formula; space group; case; functional; remark; result; experiment
Al2NP; P3m1; -; HSE; -; computed lowest direct bandgap 0.301 eV; -
Zn2SSe; P-4m2; neutral Vac_S, 32-atom cell, from the pure elements; GGA-PBE; -; formation energy 3.5 eV; -
TiW; Cmmm; -; PET-MAD-S 1.6 (machine-learned potential); -; average volume per atom 16 Å3/atom; -
Na2Bi2SeS3; Imm2; -; DFT-LDA; doubtful: the cell and its end members may not have kept one structure; ΔH_mix relative to NaBiS2 (I41/amd) and NaBiSe2 (I41/amd) 8.510 meV atom⁻¹; -
Li2Ca; Fd-3m; -; GGA-PBEsol; -; cell length a 8.672 Å; a = 8.856 Å (diffraction)
ZrN; P63/mmc; -; WC; -; "density of states N(E) averaged over approximately E_F ± 0.2 eV 0.268 states/eV per atom; ⟨v_F⟩ 4.758 10⁵ m/s"; -
Ca3In2As4; Pnnm; neutral In_As (6-fold site), 36-atom cell, from the pure elements; optB88-vdW; doubtful: it includes the strain energy of another functional's geometry; formation energy 2.4 eV; -
TiPtSe3Te; -; As_Te in a sheet, 25% As; GGA-PBE; -; density of states N(E) averaged over approximately E_F ± 0.4 eV 0.221 states/eV per atom; -
TiWCS; P-6m2; -; GGA-PBEsol; -; density of states N(E) averaged over approximately E_F ± 0.4 eV 0.436 states/eV per atom; -
TiSi6C7; R3m; Al_Si (site 6 of 6), 5.56% Al; r2SCAN+rVV10; doubtful; "total magnetic moment per cell 0.360 Bohr magnetons; largest on-site spin moment 0.037 Bohr magnetons"; -
MnCoS2(11-20) slab; R-3m; 3.4 Å film; GGA-PBEsol; doubtful; magnetic moment per atom 0.5 μ_B/atom; -
GaNO4(100) slab; I-4; 6.8 Å film; GGA-PBE; -; ionization potential (IP) 6.8 eV; -
W3MoSi8; Cmmm; -; GGA-PBE; -; "cell length a 4.565 Å; cell parameter along the b axis 7.877 Å; lattice constant c 9.135 Å; density 8.818 g/cc; mean nearest-neighbor separation 2.612 Å; minimum atomic pair distance r_min 2.604 Å"; -
TeSe5; P1; neutral Vac_Se (site 5 of 5), 30-atom cell, Te-rich; GGA-PBEsol; -; formation energy 1.0 eV; -
Bi2ScSbSe2Te4; Pm; sheet, 1 layer; MS2; -; computed VBM–CBM gap 0.9 eV; -
Hf2ZrS5Se; Cm; isolated sheet, 2 layers; GGA-PBE; -; computed VBM–CBM gap 0.9 eV; -